Simulation summary

| Compound | Symmetry | System | measured | Functional | Remark | Result |
|---|---|---|---|---|---|---|
| AlB2-type magnesium diboride | P6/mmm | - | volume = 9.68 Å³/atom (diffraction) | r2SCAN-L | - | cell volume per atom 9 Å³/atom |
| Tl<sub>6</sub>SI<sub>4</sub> | P4/mnc | - | formation enthalpy = -595 kJ/mol (at 298 K, by electromotive force measurements) | HSE | - | formation energy per atom -0.7 eV/atom |
| pyrochlore yttrium dititanate | - | - | - | B3LYP | the highest of several | longitudinal optical phonon frequency at the Γ point 731 cm⁻¹ |
| thorium(IV) oxide (ThO<sub>2</sub>) | Fm-3m | - | formation enthalpy = -1226 kJ/mol (298 K) | MACE-MPA-0 (a learned potential that was trained on PBE), at its own relaxed structure and not DFT's | - | formation energy per atom -3.8 eV/atom |
| Y<sub>3</sub>Fe<sub>5</sub>O<sub>12</sub> garnet | - | - | saturation moment per atom = 0.251 μB (garnet) | revPBE | - | total magnetic moment per atom 0.2 μB per atom |
| antimony selenide iodide (SbSeI) | Pnma | structure from r2SCAN with the rVV10 vdW correction | band gap = 1.71 eV | G₀W₀@PBE | - | calculated bandgap energy 2.0 eV |
| lithium hydride (LiH) | Fm-3m | - | longitudinal speed of sound = 10.05 km/s (polycrystal, 298 K, 7Li isotope, ultrasound), transverse speed of sound = 6.75 km/s (polycrystal, 298 K, 7Li isotope, ultrasound), Debye temperature = 1190 K (calorimetric, 7Li isotope, low-temperature value) | BLYP | - | sound velocity, longitudinal 10.4 km/s; transverse sound velocity 6.96 km/s; Debye temperature T<sub>D</sub> 1113 K |
| wurtzite cadmium monosulfide | - | structure from r2SCAN with the rVV10 vdW correction | band gap = 2.4 eV (295 K) | LC-ωPBE | - | calculated bandgap energy 7.1 eV |
| α-manganous sulfide | Fm-3m | - | - | HSE06+D3 | D3 may have made this false | calculated bandgap energy 2.8 eV |
| chalcopyrite cadmium silicon diphosphide | - | - | - | HSEsol | the highest polar mode's | ω<sub>TO</sub>(Γ) 499 cm⁻¹ |
| pyrite-type nickel diselenide | Pa-3 | - | Debye temperature = 297 K (calorimetric, low-temperature limit) | vdW-DF-cx | - | sound velocity, longitudinal 4.91 km/s; transverse sound velocity 2.58 km/s; Debye temperature T<sub>D</sub> 336 K |
| pyrite-type platinum diantimonide | - | - | formation enthalpy = -159.6 kJ/mol (powder, high-temperature direct synthesis calorimetry) | r²SCAN | - | formation energy per atom -0.5 eV/atom |
| iron dibromide (FeBr<sub>2</sub>) | P-3m1 | - | saturation moment per atom = 1.416 μB (in a saturating field, 4.2 K, magnetization above the metamagnetic transition at 3.15 T) | OFR2 | in its own antiferromagnetic order | total magnetic moment per atom 0.0 μB per atom |
| hexagonal FeGe | P6/mmm | - | FeGe (P213): volume = 12.89 Å³/atom (diffraction) | BEEF-vdW | - | cell volume per atom 15 Å³/atom |
| tetragonal perovskite lead(II) titanate | - | - | volume = 12.68 Å³/atom (298 K, diffraction) | HSE | - | cell volume per atom 14 Å³/atom |
| magnesium thioindate (MgIn<sub>2</sub>S<sub>4</sub>) | Imma | - | - | SCAN | - | a-axis length 7.641 angstrom; lattice parameter b 7.564 angstrom; lattice parameter c 10.698 angstrom |
| celestine (strontium sulphate) | - | - | volume = 12.78 Å³/atom (diffraction) | HSE | - | cell volume per atom 13 Å³/atom |
| TbB2 | P6/mmm | - | volume = 12.20 Å³/atom (diffraction) | GGA-PBEsol | - | cell volume per atom 12 Å³/atom |
| CuCd(SeO3)2 | P21/c | on the r2SCAN structure | - | r2SCANh | - | calculated bandgap energy 3.2 eV |
| Na<sub>3</sub>MoO<sub>4</sub>Cl | P4/nmm | - | a = 7.494, c = 5.341 Å (296 K, diffraction) | r²SCAN | - | a-axis length 7.472 angstrom; lattice parameter c 5.320 angstrom |
| cadmium dichloride (CdCl<sub>2</sub>) | R-3m | - | - | GGA-PBEsol | the highest of several in any direction | longitudinal optical phonon frequency at the Γ point 231 cm⁻¹ |
| zinc-blende CuCl | F-43m | - | band gap = 3.4 eV (direct) | r2SCAN+rVV10 | - | calculated minimum direct band gap 0.95 eV |
| GdScS3 | Pnma | - | - | BLYP | in its own antiferromagnetic order | total magnetic moment per atom 0.0 μB per atom |
| wurtzite indium mononitride | P6<sub>3</sub>mc | - | Debye temperature = 660 K (wurtzite, calorimetric, calorimetry) | optB88-vdW | - | sound velocity, longitudinal 5.39 km/s; transverse sound velocity 2.80 km/s; Debye temperature T<sub>D</sub> 370 K |
| gamma-trigermanium tetranitride | Fd-3m | based on the r2SCAN crystal structure | - | B3LYP | - | calculated minimum direct band gap 3.91 eV |
| RbSc(SeO3)2 | P63mc | on the r2SCAN structure | optical gap = 4.9 eV (298 K, UV-vis diffuse reflectance) | B3LYP | - | calculated minimum direct band gap 6.23 eV |
| HfRh | Pm-3m | - | HfRh (phase not stated): Debye temperature = 270 K (calorimetric, annealed 3 h at 1600 °C, low-temperature specific heat) | GGA-PBE | - | sound velocity, longitudinal 3.97 km/s; transverse sound velocity 1.35 km/s; Debye temperature T<sub>D</sub> 167 K |
| titanite-type CaSi2O5 | C2/c | - | bulk modulus = 178.2 GPa (single crystal, single-crystal X-ray diffraction to 5.9 GPa) | PBEsol, Reuss's bound at 300 K, on the crystal relaxed again in that | - | bulk modulus B 158 GPa |
| C15 NbCr2 | Fd-3m | - | - | GGA-PBEsol | - | elastic stiffness coefficient c<sub>33</sub> 325 GPa; elastic stiffness coefficient c<sub>44</sub> 70.6 GPa; elastic stiffness coefficient c<sub>66</sub> 70.6 GPa |
| L12 TiRh<sub>3</sub> | - | - | volume = 13.96 Å³/atom (diffraction) | GGA-PBE | - | cell volume per atom 14 Å³/atom |
| BaCu<sub>2</sub>GeS<sub>4</sub> | P3<sub>1</sub>21 | based on the r2SCAN crystal structure | band gap = 2.49 eV (UV-vis diffuse reflectance) | r2SCAN with independent particles and HSE06's gap, where absorption reaches 1 per μm | - | calculated optical band gap energy 2.43 eV |
| barium nickel tantalate (Ba<sub>3</sub>NiTa<sub>2</sub>O<sub>9</sub>) | P-3m1 | using the r²SCAN-D3 relaxed structure | - | HSE | on the structure from r²SCAN+D3 | high-frequency dielectric constant ε<sub>∞</sub> 4.36 |